Computed values

With PBEsol, we obtain for NaSbF6 (space group Fm-3m, cubic) a volume of 18.4 Å³ per atom. Experiment gives NaSbF6 (Fm-3m) a volume of 17.13 Å³/atom (diffraction).